At the r²SCAN level, Ga2Mg8Zn [C2/m] shows an average volume per atom of 20 Å^3/atom. According to r²SCAN, TiPH [P-6m2] has an average volume per atom of 11 Å^3/atom. According to r2SCAN+rVV10, SrPdBi2 [Cmcm] has an average volume per atom of 29 Å^3/atom. According to r²SCAN, Ag6GaAl [P4/mmm] has an average volume per atom of 17 Å^3/atom. At the r²SCAN level, Au6Cu5 [Immm] shows an average volume per atom of 15 Å^3/atom. According to r²SCAN, CuSTa5 [F-43m] has an average volume per atom of 17 Å^3/atom. At the r²SCAN level, calcium triphosphide [C2/m] shows an average volume per atom of 20 Å^3/atom. According to r²SCAN, FeIr6V3 [P21/m] has an average volume per atom of 14 Å^3/atom. At the r²SCAN level, F2O4Rb5V [Amm2] shows an average volume per atom of 22 Å^3/atom. At the r2SCAN+rVV10 level, C6H18Cl3InO3S3 [P-1] shows an average volume per atom of 11 Å^3/atom. As measured, it has a volume of 11.96 Å³/atom (90 K, diffraction). According to r²SCAN, Au5Mg3 [P4/mmm] has an average volume per atom of 18 Å^3/atom. According to r2SCAN+U, CoMn2O9Sr3 [C2/m] has an average volume per atom of 11 Å^3/atom.